DFT results

Task: estimate the r2SCAN+rVV10 result for SrTeO4 (space group Pbcn, no. 60).
Answer: cell volume per atom 15.2 A^3/atom
In experiments on SrTeO4 (Pbcn), the volume is 15.40 Å³/atom (295 K, diffraction).

Q: What does hybrid DFT (HSE06) give for BiMg2O2(AsO4) (space group Cmcm, no. 63)?
A: The cell volume per atom is 13.2 A^3/atom.